rVV10 run on Ti₃Cu (Pm-3n) finished: calculated band gap Eg = 0.0 eV
HSE06@PBE run on GeHf₂N₄ (P2₁/m) finished: calculated band gap Eg = 2.6 eV
revTPSS run on Fe₂PtNi (Pmmm) (remark: doubtful: it includes the strain energy of another functional's geometry) finished: formation energy per atom = -0.1 eV per atom
DFT (PBEsol) run on CuGaO2 (P63/mmc), on the lattice of CuAlO2 (remark: without LO-TO splitting) finished: ω_max(Γ) = 842 cm⁻¹ [experimental value: unstrained CuGaO2 (rhombohedral delafossite, R-3m): highest zone-centre phonon = 729 cm⁻¹ (Raman spectroscopy)]
DFT (PBE) run on iron platinum (Pm-3m) (remark: not the ground state) finished: D(E) averaged from about 0.2 eV below to about 0.2 eV above EF = 1.358 states/eV per atom, mean Fermi speed = 3.160 10⁵ m/s, electron spin polarization in an energy window around EF = -79.73 %, largest on-site spin moment = 3.031 μB [experimental value: FePt (CuAuI type, P4/mmm): ordered moment = 2.8 μB (for Fe, 300 K, ordered, moment parallel to c, neutron diffraction)]
DFT (PBE) run on Mg4Tb2Fe3Al5 (Ama2) finished: a-axis length = 9.443 Å, b = 8.112 Å, lattice parameter c = 13.41 Å
rSCAN run on GaAlO3 (R-3), +2.4% uniaxial strain along [0001] finished: hole conductivity effective mass (directional harmonic mean) = 1.704 mₑ
LDA (VWN) run on RuTaO4 (Cmmm) finished: D(E) averaged from about 0.2 eV below to about 0.2 eV above EF = 0.653 states/eV per atom, electron spin polarization in an energy window around EF = -39.75 %, largest on-site spin moment = 0.525 μB